Computed values

SrAu2P4 (Fddd), (001) surface
functional: r²SCAN
ionisation energy: 2.60 eV

AgPdO2 (P2/m)
functional: r²SCAN
ΔE_f: -0.44 eV/atom

YWN2 (P-1)
functional: r²SCAN+rVV10
density ρ: 10.64 g/cm3
signed distance to the hull of all other phases (positive above): 200 meV per atom
atomisation energy per atom: 6.72 eV/atom

Hf2(CN2)N2 (P-3m1)
functional: r²SCAN+rVV10
mean atomic volume: 12.2 Å³ per atom

PbHg7Zn24S32 (Cm)
functional: r²SCANh
calculated band-gap energy: 1.99 eV

LiRu3Al4 (112) (Pmmm)
functional: LDA
work function: 4.56 eV

GaSiTe (0001) (R-3m)
functional: r²SCAN
surface energy per unit area: 0.03 J/m²

MgPd2Ag (114) (I4/mmm)
functional: GGA-PBEsol
surface energy per unit area: 1.35 J/m²

Gd3FeO6 (Cmc21)
functional: r²SCAN+U
mean atomic volume: 13.9 Å³ per atom

Sc6Ru7Ga16 (Fm-3m)
functional: r²SCAN+rVV10
elastic shear modulus: 63 GPa
Young's modulus E: 165 GPa

ScF3 (Pm-3m)
functional: r²SCAN+rVV10
net magnetic moment μ: 0.00 μB per atom

cubic BaZrO3 (411)
functional: r²SCAN
ionisation energy: 5.49 eV

TiNbAlC (P-3m1)
functional: r²SCAN
density ρ: 5.25 g/cm3
signed distance to the hull of all other phases (positive above): 21 meV per atom
atomisation energy per atom: 6.28 eV/atom
density of states at the Fermi energy: 0.26 per eV per atom

YbAgS2 (I41/amd), (001) surface
functional: r²SCAN+rVV10
surface energy per unit area: 0.62 J/m²

L21 Co2FeSn (110)
functional: RPBE
DFT-RPBE COOH adsorption energy: -0.74 eV
DFT-RPBE HCOO adsorption energy: -1.11 eV
ΔE_COOH* − ΔE_HCOO* calculated with RPBE: 0.37 eV

GdVO4 (I41/amd), (310) surface
functional: r²SCAN
surface energy per unit area: 0.77 J/m²

Ho6RhSb2 (P-62m), pH: 0
functional: a Pourbaix diagram (r²SCAN+rVV10, with tabulated energies of ions and oxides)
ΔG_pbx (pH 0, 0.5 V): 5.27 eV/atom
atomic fraction lost to dissolution or gas evolution at pH 0 and 0.5 V (excluding O and H): 89 %
PBR based on oxygen-containing solid products (pH 0, 0.5 V): 0.0

ScTe3 (P21/m)
functional: r²SCAN+rVV10
mean atomic volume: 29.9 Å³ per atom

Co15Sn(CO3)16 (R-3)
functional: r²SCAN+U
ΔE_f: -1.50 eV/atom

PbTeSe3 (Pnma)
functional: HSE06
calculated band-gap energy: 1.26 eV

HfZr2N (Cmc21)
functional: r²SCAN
elongation of the crystal's equilibrium form: 1.03
particle flatness (Wulff model): 1.11
Wulff area ratio A_{hkl}/A_total for the dominant form: 34.9 %
Wulff-shape surface energy Σγ_hkl A_hkl/ΣA_hkl: 2.04 J/m²
formation energy of a 5 nm nanoparticle: -0.741 eV/atom
sphericity of the Wulff shape: 0.95

BaMn2O4 (102) (P21/c)
functional: r²SCAN+rVV10
surface energy per unit area: 0.62 J/m²

MgCd2S3 (Cmc21)
functional: r²SCAN
ΔE_f: -1.09 eV/atom

NaLaCu2P2 (0001) (P-3m1)
functional: RPA, on RPBE's structures
remark: relaxed again to a volume 9% larger than its try's
E_ads^RPA(CO): -0.50 eV

Na2BaMnV2O8 (0001) (P-3)
functional: r²SCAN+U
remark: may be polar
surface energy per unit area: 1.65 J/m²

CdInPSe (R3m)
functional: an optimally tuned hybrid (PBE-based, with a spin-orbit correction)
calculated E_g^dir − E_g (optimally tuned hybrid): 0.00 eV

ZnBe2S3 (Fdd2)
functional: r²SCAN
ΔE_f: -1.12 eV/atom

SrLa17Sc6O36 (P1)
functional: HSE06
ΔE_f: -3.50 eV/atom

PtGaSe (Pca21)
functional: r²SCAN
K_0: 120 GPa

ZnSiAsP (I212121)
functional: r²SCAN
ΔE_f: -0.33 eV/atom

Al2GeS (110) (I-42d)
functional: r²SCAN+rVV10
surface energy per unit area: 0.89 J/m²

CaBi2 (150) (Cmcm)
functional: r²SCAN+rVV10
work function: 3.70 eV